- NpOI (P4/nmm, No. 129): rVV10 total magnetic moment per atom 1.3 μ_B/atom
- CdZnTe2 (Pm, No. 6): HSE computed band gap 1.8 eV
- BaLiSi (P63/mmc): GGA-PBEsol softest optical mode frequency at q = 0 (negative if unstable) 65.55 cm⁻¹
- LuTi2Ir2 (I4/mmm, No. 139): HSE computed band gap 0.0 eV
- LiMgCu12Al2 (Imm2), -0.8% biaxial strain in the (010) plane: r²SCAN electronic DOS in a window of about ±0.4 eV centered on the Fermi energy 0.250 states/eV per atom, strain energy per atom 1.490 meV atom⁻¹, average in-plane stress (tensile positive) -2.402 GPa
- Mg3WN4 (C2/m, No. 12), +1% (001) biaxial strain: GGA-PBEsol atomic volume 12 Å³/atom
- SnH3BrClF (Pnma, No. 62): DD-RSH-CAM computed E_g^dir 6.334 eV
- MnAl6 (Cmcm), -0.8% uniaxial strain along [010]: r²SCAN lattice parameter a 7.487 Å, length of lattice vector b 6.353 Å, unit-cell parameter c 8.761 Å, density 3.456 g/cm3, average distance from each atom to its closest neighbor 2.476 Å, shortest center-to-vertex distance in the Mn coordination polyhedron 2.405 Å [experiment: MnAl6 (Cmcm): a = 7.552, b = 6.498, c = 8.87 Å (on the paper's own axes); unstrained MnAl6 (Cmcm): density 3.3065 g/cm³ (single crystal, contains slight Zn, Zn0.03Mn0.96Al6, X-ray density)]